Simulation summary

r2SCAN+rVV10 gives Li2HgSn2F12 (R-3) a volume of 12 Å³/atom.
hybrid DFT (HSE06) gives monoclinic NaTaW3O12 (C2) a volume of 14 Å³/atom.
DFT (r2SCAN) predicts that Pt2PdSi (Pnma) has a volume of 15 Å³/atom.
DFT-PBEsol gives monoclinic VMoAl3Si (Pc) a volume of 14 Å³/atom.
r2SCAN+U predicts that Fe7CrW12O48 (R3) has a volume of 17 Å³/atom.
DFT (r2SCAN) predicts that tetragonal Ca2Sb (I4/mmm) has a volume of 32 Å³/atom. In the lab, Ca2Sb (I4mm) shows a volume of 30.04 Å³/atom (diffraction).
DFT (r2SCAN) predicts that monoclinic ZnBeGe2N4 (Pc) has a volume of 10 Å³/atom.
DFT (r2SCAN) predicts that tetragonal LaMn2Ge2 (I4/mmm) has a volume of 20 Å³/atom.